r2SCAN gives high-temperature clinoenstatite (MgSiO$_{3}$) in C2/c ((001) plane strained biaxially by +3%) a longest Mg bond length in the first coordination shell of 2.398 Å and a strain perpendicular to the (001) plane of -1.717 %.
PBE gives rhombohedral La$_{2}$FeAlO$_{6}$ in R$\bar{3}$ ((0001) plane strained biaxially by +1.5%) (remark: not the ground state) a net magnetic moment μ of 0.5 μ_B/atom.
PW91 predicts that cubic Rb$_{2}$MoHgF$_{6}$ in Fm$\bar{3}$m has an electronic DOS in a window of about ±0.2 eV centered on the Fermi energy of 0.764 states/eV per atom, a spin polarization near E$_{F}$ of 100 % and a max. atomic spin moment m$_{s}$ of 1.653 μ_B.
PBEsol predicts that anti-CdI2-type Ti2O in P-3m1 (at 2 GPa) has an electronic DOS in a window of about ±0.2 eV centered on the Fermi energy of 0.359 states/eV per atom, a Fermi velocity averaged over the Fermi surface of 3.683 10⁵ m/s, an intraband plasma frequency ω$_{p}$ (isotropic average) of 3.647 eV, an ω$_{p}$ (basal plane) of 2.986 eV, a ħω_p,c of 4.698 eV and an orientation-averaged ρλ product of 16.20 10⁻¹⁶ Ω m².
r2SCAN predicts that trigonal Ge$_{2}$Si in P$\bar{3}$m1 has a mean atomic volume of 22 A^3/atom.
GLLB-SC gives a 2D sheet of GaSe a hole effective mass (harmonic mean over directions) of 2.810 m0.
PBEsol predicts that trigonal ZrWTi$_{2}$N$_{4}$ in P$\bar{3}$m1 ([1$\bar{1}$00], [11$\bar{2}$0] shear strain component = +6.75%) has a ⟨d$_{NN}$⟩ of 2.142 Å, a shortest bond length from W to its first coordination sphere of 2.184 Å and a longest W bond length in the first coordination shell of 2.200 Å.
PBE predicts that monoclinic WGeSiO$_{6}$ in P2 (under uniaxial strain of +3% in the [001] direction, other dimensions fixed) has a ⟨d$_{NN}$⟩ of 1.713 Å, a shortest bond length from Si to its first coordination sphere of 1.644 Å and a longest Si bond length in the first coordination shell of 1.648 Å.
PBEsol predicts that orthorhombic HgInGaTe$_{4}$ in Aem2 has a heat of formation of -0.3 eV/atom.
GFN1-xTB (tight binding) predicts that trigonal ordered AlP$_{0.5}$As$_{0.5}$ in P3m1 has a Voigt–Reuss–Hill shear modulus of 32.97 GPa, a Young's modulus E in the Hill approximation of 85.22 GPa, an elastic tensor component C$_{11}$ of 116.7 GPa, an elastic tensor component C$_{12}$ of 51.74 GPa, an elastic tensor component C$_{13}$ of 35.47 GPa and an elastic tensor component C$_{33}$ of 137.2 GPa.
PBE+rVV10L gives trigonal Bi$_{2}$SbSe$_{3}$ in P3m1 a mean atomic volume of 29 A^3/atom.
revPBE predicts that tetragonal PbGa$_{2}$Te$_{4}$ in I$\bar{4}$m2 (P = 3 GPa) has an electronic DOS in a window of about ±0.2 eV centered on the Fermi energy of 0.609 states/eV per atom.
LDA predicts that AlBN2 in Pmmn has an electron band mass of 0.57 m0.
PBE gives CdMnAsCl in R3m (-1% biaxial strain in the (10-10) plane) (remark: not the ground state) an a-axis lattice constant of 4.287 Å, a c-axis lattice parameter of 20.95 Å, a volumetric mass density of 4.199 g cm⁻³, a ⟨d$_{NN}$⟩ of 2.534 Å, a shortest bond length from Mn to its first coordination sphere of 2.504 Å and a longest Mn bond length in the first coordination shell of 2.559 Å.
PBEsol gives fluorite-type PtAl$_{2}$ a mean atomic volume of 17 A^3/atom. As measured, it has a volume of 17.20 Å³/atom (diffraction).
PBE predicts that Sr3CdF8 in Pm-3m (remark: without LO-TO splitting) has a highest-frequency Γ mode without LO–TO splitting of 350 1/cm.
PET-OMat-S (machine-learned potential) gives MnFe3 in Pmm2 (-0.8% biaxial strain in the (010) plane) a mean atomic volume of 10 A^3/atom.
PBEsol predicts that trigonal ordered W$_{0.5}$Mo$_{0.5}$Al$_{5}$ in P312 (under uniaxial strain of +2% in the [11$\bar{2}$0] direction, other dimensions fixed) has a ⟨d$_{NN}$⟩ of 2.744 Å, a shortest bond length from Mo to its first coordination sphere of 2.739 Å and a longest Mo bond length in the first coordination shell of 2.861 Å.
SevenNet-l3i5 (machine-learned potential) gives monoclinic Hf$_{2}$NbVN$_{4}$ in C2/m (remark: without LO-TO splitting) a highest-frequency Γ mode without LO–TO splitting of 570 1/cm.
LAK predicts that cubic BaLaFe$_{2}$O$_{6}$ in Fm$\bar{3}$m (FM state) (remark: doubtful: it includes the strain energy of another functional's geometry) has a heat of formation of -2.5 eV/atom.
PBEsol predicts that monoclinic SrCu$_{2}$N$_{2}$ in P2/m has a mean atomic volume of 14 A^3/atom.
PBE+D3(BJ) predicts that Zr2TiS3Se3 in P3m1 has a volumetric mass density of 4.777 g cm⁻³, a ⟨d$_{NN}$⟩ of 2.551 Å, an a-axis lattice constant of 3.609 Å and an average of the 6 shortest interatomic distances from the Zr site of 2.604 Å.
LDA predicts that trigonal ordered GaSe$_{0.75}$S$_{0.25}$ in P3m1 (remark: doubtful: it includes the strain energy of another functional's geometry) has a heat of formation of -0.6 eV/atom.
PBE+D3(BJ) predicts that trigonal WMoS$_{3}$Se in P3m1 ((0001) plane strained biaxially by +2%) has an a-axis lattice constant of 3.245 Å, a c-axis lattice parameter of 12.20 Å, a volumetric mass density of 6.791 g cm⁻³, a ⟨d$_{NN}$⟩ of 2.439 Å, a shortest bond length from S to its first coordination sphere of 2.412 Å and a longest S bond length in the first coordination shell of 2.428 Å.
PBEsol gives tetragonal Ba$_{2}$SrTi$_{3}$O$_{9}$ in P4mm ((001) plane strained biaxially by +0.8%) an electron band mass of 0.58 m0.
PBE predicts that monoclinic ordered InP$_{0.125}$As$_{0.875}$ in Pm has a mean atomic volume of 29 A^3/atom.
AM05 gives hexagonal MnTe in P6$_{3}$/mmc ((0001) plane strained biaxially by +2%) a net magnetic moment μ of 0.0 μ_B/atom.
PBEsol predicts that monoclinic Hf$_{2}$ZrGeSi$_{2}$N$_{8}$ in C2 (-1% uniaxial deformation along [010]) (remark: doubtful) has a hole effective mass (harmonic mean over directions) of 1.321 m0.
r²SCAN+D3(BJ) predicts that trigonal PtSeTe in P$\bar{3}$m1 (P$\bar{3}$m1-ordered, unlike-pair fraction 50%) has a mean atomic volume of 22 A^3/atom.
r2SCAN gives orthorhombic ScAlZrO$_{5}$ in Amm2 (P = 6 GPa) an a-axis lattice constant of 10.25 Å, a lattice parameter b of 3.759 Å, a c-axis lattice parameter of 9.944 Å, a volumetric mass density of 4.216 g cm⁻³, a ⟨d$_{NN}$⟩ of 1.939 Å and an average of the 6 shortest interatomic distances from the Sc site of 2.073 Å.
LDA predicts that cubic Co$_{3}$NiSi$_{8}$ in Pm$\bar{3}$m has a heat of formation of -0.6 eV/atom.
PBEsol predicts that rhombohedral ordered Ge$_{0.625}$Si$_{0.375}$ in R3m (+2.25% uniaxial deformation along [0001]) has a hole effective mass (harmonic mean over directions) of 0.102 m0.